First-principles data

| compound | space group | system | functional | remark | CBM depth below vacuum [eV] | experiment |
|---|---|---|---|---|---|---|
| (11-20)-oriented In<sub>3</sub>Ga<sub>2</sub>As<sub>3</sub>Sb<sub>2</sub> surface | R3m | 6.5 Å thick layer | r²SCAN | - | 4.48 | - |
| MoSSe | Cm | 2D slab, 1-layer slab | HSE06@PBE | - | 3.54 | - |
| (110)-oriented chalcopyrite silver indium diselenide surface | I-42d | 8.8 Å thick layer | PBE+D3(BJ) | - | 4.58 | - |
| rutile (titania) | - | (001) facet, 5.9 Å thick layer | HSEsol | - | 3.77 | TiO2 (rutile, P42/mnm): electron affinity 3.9 eV (approximate) |
| Hg2SSe | P3m1 | (11-20) surface, 6.4 Å film | DFT-LDA | - | 4.75 | - |
| (010)-oriented InGaAlAs<sub>3</sub> surface | Cm | 8.3 Å thick layer | GGA-PBEsol | - | 3.92 | - |
| (100)-oriented SnSiO<sub>4</sub> surface | P-42<sub>1</sub>m | 4.5 Å thick layer | GGA-PBEsol | - | 5.37 | - |
| (11-20)-oriented AlBN<sub>2</sub> surface | P3m1 | 7.1 Å thick layer | r²SCAN | - | 2.48 | - |
| (11-20)-oriented PbSiC<sub>2</sub> surface | R3m | 3.4 Å thick layer | PBEsol+D3(BJ) | - | 4.31 | - |
| SnSb<sub>2</sub>Te<sub>4</sub> | R-3m | 2D slab, 2 monolayers | HSEsol | - | 4.43 | - |
| sanmartinite (zinc tungstate) | - | (001) facet, 10.0 Å thick layer | HSE06@PBE | - | 3.95 | - |
| (010)-oriented FeNiB<sub>2</sub> surface | P2<sub>1</sub>/m | 7.5 Å thick layer | DFT-LDA | doubtful | 5.42 | - |
| AgReO4 | I41/a | (001) surface, 5.8 Å film | HSEsol | - | 4.76 | - |
| WSTe | Cm | 2D slab, 2 monolayers | PBE+D3(BJ) | doubtful | 4.19 | - |
| WS<sub>2</sub> (tungsten disulphide) | P6<sub>3</sub>/mmc | 2D slab, 2 monolayers | PBE+D3(BJ) | - | 3.88 | WS2 (R3m): electron affinity 3.62 eV (film, 1 layer, inverse photoemission with UPS) |
| (100)-oriented ZrSi<sub>3</sub>O<sub>8</sub> surface | Cmmm | 9.1 Å thick layer | GGA-PBE | - | 4.82 | - |